{"compound": "CdPbCaO2Br2", "space_group": "Cm, No. 8", "method": "DFT-r2SCAN", "remark": "without LO-TO splitting", "maximum zone-center phonon frequency (no LO-TO splitting) [cm⁻¹]": 503}
{"compound": "SrRhO6I", "space_group": "P312", "method": "DFT-PBEsol", "Debye characteristic temperature from elastic data [K]": 400.4}
{"compound": "AlNaSe2S", "space_group": "Cm, No. 8", "method": "PET-OMAD-S (machine-learned potential)", "cell volume per atom [Å³ per atom]": 23.2}
{"compound": "AuLuSi", "space_group": "P6_3/mmc, No. 194", "method": "DFT-r2SCAN", "cell volume per atom [Å³ per atom]": 19.6, "experiment": "AuLuSi (P-6m2): volume 18.79 Å³/atom (diffraction)"}
{"compound": "GaW4Ge", "space_group": "P4/mmm, No. 123", "method": "MACE-MPA-0 (machine-learned potential)", "minimum optical phonon frequency ω_min at the Γ point (imaginary modes negative) [cm⁻¹]": 74.60}
{"compound": "Cu2HgSnTe3Se", "space_group": "Cm", "method": "DFT-r2SCAN", "ρ_calc [g/cc]": 6.541, "avg. NN distance rNN [Å]": 2.548, "unit-cell edge length a [Å]": 8.710, "b-axis length [Å]": 8.719, "c-axis lattice parameter [Å]": 7.449, "lattice angle β of the conventional cell [°]": 125.4}
{"compound": "Mg5STe4", "space_group": "R3m", "method": "DFT-PBEsol", "remark": "without LO-TO splitting", "maximum zone-center phonon frequency (no LO-TO splitting) [cm⁻¹]": 360}
{"compound": "Zn6MgS7", "space_group": "R3m, No. 160", "method": "DFT-PBEsol", "remark": "without LO-TO splitting", "maximum zone-center phonon frequency (no LO-TO splitting) [cm⁻¹]": 403}
{"compound": "ordered Mg0.375Cd0.125Zn0.5Se", "space_group": "P3m1, No. 156", "system": "lattice parameters set to Mg3CdZn4S8 values", "method": "DD-r²SCANH", "theoretical lowest direct band-gap energy E_dir [eV]": 3.097}
{"compound": "Hf4InGaO2", "space_group": "P-6m2", "method": "r²SCAN-L", "density of states N(E) averaged over approximately EF ± 0.2 eV [states/eV per atom]": 0.576}
{"compound": "Al3MoTi4", "space_group": "I4/mmm, No. 139", "method": "PET-OMat-S (machine-learned potential)", "bulk modulus [GPa]": 126}
{"compound": "LuH2I", "space_group": "R-3m, No. 166", "method": "r²SCAN+D3(BJ)", "ΔEf [eV/atom]": -1.09}
{"compound": "Si5C", "space_group": "I-4m2", "system": "at 10 GPa", "method": "DFT-HSE06", "theoretical energy band gap [eV]": 0.00}
{"compound": "PbZnSSe", "space_group": "P63mc", "method": "DFT (LDA)", "minimum optical phonon frequency ω_min at the Γ point (imaginary modes negative) [cm⁻¹]": 19.10}
{"compound": "Cd3S2Te", "space_group": "I-4m2", "method": "PET-OMat-S (machine-learned potential)", "cell volume per atom [Å³ per atom]": 29.3}
{"compound": "SrLaAg2Ga2", "space_group": "P-3m1", "method": "MS-B86bl", "density of states N(E) averaged over approximately EF ± 0.2 eV [states/eV per atom]": 0.868}
{"compound": "TaRuRh2", "space_group": "P4/mmm", "method": "MACE-MPA-0 (machine-learned potential)", "remark": "without LO-TO splitting", "maximum zone-center phonon frequency (no LO-TO splitting) [cm⁻¹]": 189}
{"compound": "IrBaGe", "space_group": "P4/nmm, No. 129", "method": "DFT-r2SCAN", "remark": "without LO-TO splitting", "maximum zone-center phonon frequency (no LO-TO splitting) [cm⁻¹]": 240}
{"compound": "SnTi2", "space_group": "P6_3/mmc, No. 194", "system": "pressure: 4 GPa", "method": "PET-MAD-S 1.6 (machine-learned potential)", "remark": "without LO-TO splitting", "maximum zone-center phonon frequency (no LO-TO splitting) [cm⁻¹]": 283}
{"compound": "RuW4Ta2", "space_group": "R-3m, No. 166", "method": "DFT-PBEsol", "C33 [GPa]": 455.4, "C44 [GPa]": 132.1, "Poisson's ratio (Voigt–Reuss–Hill average)": 0.307, "polycrystalline longitudinal elastic wave velocity vl [km/s]": 5.085, "polycrystalline shear wave velocity [km/s]": 2.684, "Debye characteristic temperature from elastic data [K]": 355.5}
{"compound": "Sn2Ag2Ba", "space_group": "I4/mmm, No. 139", "system": "(100) in-plane biaxial strain of +0.75%", "method": "DFT-PBEsol", "cell volume per atom [Å³ per atom]": 26.3, "experiment": "unstrained Sn2Ag2Ba (I4/mmm): volume 26.26 Å³/atom (diffraction)"}
{"compound": "CdSiF6", "space_group": "R-3", "system": "-2% biaxial strain in the (10-10) plane", "method": "DFT (LDA)", "cell volume per atom [Å³ per atom]": 11.2}
{"compound": "W6Ta", "space_group": "R-3m, No. 166", "method": "EAM (force field)", "VRH shear modulus G [GPa]": 142.8, "VRH Young's modulus [GPa]": 368.2, "C11 [GPa]": 485.9, "C12 [GPa]": 197.8, "C13 [GPa]": 191.8, "C33 [GPa]": 488.4}
{"compound": "AuNb2C", "space_group": "P6_3/mmc, No. 194", "method": "DFT (LDA)", "cell volume per atom [Å³ per atom]": 14.3}